Li8Be5(BO3)6 (P-1): calculated and measured properties

Volume. Experiment gives 8.52 Å³/atom (293 K, diffraction). Calculations give 8.43 Å³/atom with DFT-r2SCAN.